When MnBr<sub>2</sub> (P-3m1, no. 164) is calculated with PBE, the lattice constant a is 3.876 Å and the lattice constant c is 7.239 Å. When it is measured, a = 3.868 Å (CdI2 type). When alpha-V<sub>2</sub>O<sub>5</sub> is calculated with rVV10, the lattice constant a is 3.568 Å, the lattice constant b is 11.764 Å and the lattice constant c is 4.295 Å. When V2O5 (Pmmn) is measured, a = 11.51, c = 4.37 Å (single crystal, on the paper's own axes). We ran HSE06+D3 on Na<sub>3</sub>Li(SO<sub>4</sub>)<sub>2</sub>·6H<sub>2</sub>O (R3c, no. 161) and found that its bulk modulus is 36 GPa. We ran PBE0 on GaP and found that its formation energy is -0.54 eV/atom. When it is measured, the formation enthalpy is -24 kcal/mol (298 K). We ran r2SCAN+rVV10 on HgF2 (Fm-3m) and found that its volume is 14.0 Å³/atom. Experiment gives HgF2 (Fm-3m) a volume of 14.17 Å³/atom (diffraction). When Pd2ZrSn (Fm-3m) is calculated with PET-OMat (a learned potential that was trained on PBE), at its own relaxed structure and not DFT's, the formation energy is -0.73 eV/atom. When monoclinic KLuW<sub>2</sub>O<sub>8</sub> is calculated with rev-vdW-DF2, the volume is 12.9 Å³/atom. In the lab, KLuW2O8 (C2/c) shows a volume of 12.85 Å³/atom (293 K, diffraction). When scheelite-type BaMoO4 (I41/a) is calculated with r²SCAN, the static dielectric constant is 9.4. When it is measured, the static permittivity is 8.6 (polycrystal, microwave dielectric measurement). We ran PBE+U on cubic spinel CdCr<sub>2</sub>O<sub>4</sub> and found that its spin moment of Cr is 2.52 μB. We ran LDA on NiCO<sub>3</sub> (R-3c, no. 167) and found that its volume is 8.3 Å³/atom. In the lab, NiCO3 (R-3c) shows a volume of 9.05 Å³/atom (diffraction). When rhombohedral V<sub>2</sub>O<sub>3</sub> is calculated with r2SCANh, the bulk modulus is 227 GPa. When it is measured, the bulk modulus is 168.3 GPa (α-Al2O3 type (trigonal), single crystal, 273 K, adiabatic, Hill average, ultrasonic pulse). When zinc-blende BP is calculated with SCAN, the formation energy is -0.50 eV/atom. Experimentally, it has a formation enthalpy of -27.6 kcal/mol (cubic, 298 K). We ran PBEsol on CsCdInTe<sub>3</sub> (C2/c, no. 15) and found that its formation energy is -0.60 eV/atom. When tetragonal WSi2 (I4/mmm) is calculated with r²SCAN, the formation energy is -0.31 eV/atom. As measured, it has a formation enthalpy of -22.4 kcal/mol (tetragonal). We ran PET-OMATPES (a learned potential that was trained on r2SCAN), at its own relaxed structure and not DFT's on C15 HfV2 (Fd-3m) (remark: in space group I4_1/amd) and found that its formation energy is 0.05 eV/atom. When NdScO<sub>3</sub> (Pnma, no. 62) is calculated with revPBE, the volume is 13.5 Å³/atom. Experiment gives NdScO3 (Pnma) a volume of 12.91 Å³/atom (diffraction). When FeSi-type MnSi is calculated with B3LYP, the lattice constant a is 4.744 Å. As measured, it has a = 4.548 Å (B20 (FeSi type)). When CdSb (Pbca, no. 61) is calculated with HSEsol, the elastic constant C33 is 81.5 GPa, the elastic constant C44 is 17.0 GPa and the elastic constant C66 is 26.2 GPa. When HoIr (Pm-3m, no. 221) is calculated with PBEsol, the lattice constant a is 3.361 Å. Experimentally, HoIr (Pm-3m) has a = 3.383 Å (CsCl type). When MgS (F-43m) (on the r2SCAN structure) is calculated with r2SCAN with independent particles and HSE06's gap, where absorption reaches 1 per μm, the calculated optical gap is 4.54 eV. When TbInO3 (P63cm) (on the r2SCAN structure) is calculated with G₀W₀@PBE (remark: 4f levels left out), the calculated band gap is 3.68 eV. When vysotskite (PdS) (P4<sub>2</sub>/m, no. 84) is calculated with HSEsol, the formation energy is -0.58 eV/atom. When it is measured, the formation enthalpy is -75 kJ/mol. We ran BLYP on Sr<sub>3</sub>Cr<sub>2</sub>O<sub>8</sub> (R-3m, no. 166) and found that its volume is 14.8 Å³/atom. In the lab, Sr3Cr2O8 (R-3m) shows a volume of 13.89 Å³/atom (diffraction). We ran G0W0 and the Wannier-Mott model, for the lowest exciton, which may be dark or indirect on CsHoZnTe<sub>3</sub> (Cmcm, no. 63) (at the r2SCAN+rVV10 geometry) (remark: with the binding by the Wannier–Mott model; 4f levels left out) and found that its calculated optical gap is 2.64 eV. Experiment gives it a band gap of 2.12 eV (orthorhombic, approximate). When CuAlTe<sub>2</sub> (I-42d, no. 122) (at the r2SCAN+rVV10 geometry) is calculated with HSE06 with spin-orbit coupling, the calculated band gap is 2.05 eV. Experiment gives it a band gap of 2.06 eV (approximate). We ran RPBE on B1 LiCl and found that its volume is 18.2 Å³/atom. When LiCl (Fm-3m) is measured, the volume is 17.00 Å³/atom (diffraction). We ran optB88-vdW on Cu and found that its lattice constant a is 3.629 Å. Experiment gives it a = 3.61 Å (cubic). When LiZnP (F-43m) (on the r2SCAN structure) is calculated with G₀W₀@r2SCAN, the calculated band gap is 2.08 eV. Experimentally, LiZnP (F-43m) has a band gap of 2.04 eV (direct). When CrB-type ScSi (Cmcm) is calculated with r²SCAN, the lattice constant a is 3.995 Å and the lattice constant b is 9.894 Å. In the lab, it shows a = 3.988, b = 9.882, c = 3.659 Å (powder, experimental cell quoted from ICSD 42946, on the paper's own axes). When CuNb<sub>3</sub>O<sub>8</sub> (P2<sub>1</sub>/c, no. 14) is calculated with vdW-DF3-opt2, the lattice constant a is 7.516 Å, the lattice constant b is 5.065 Å, the lattice constant c is 15.284 Å and the cell angle β is 107.30 degrees. Experimentally, it has a = 7.536 Å (powder X-ray diffraction, on the paper's own axes). When chalcostibite CuSbS2 (Pnma) (on the r2SCAN+rVV10 structure) is calculated with B3LYP, the calculated least direct gap is 2.08 eV. In the lab, it shows a smallest direct gap of 1.6 eV (300 K, optical absorption). When LiEuPSe<sub>4</sub> (Ama2, no. 40) is calculated with r2SCANh, the volume is 26.2 Å³/atom.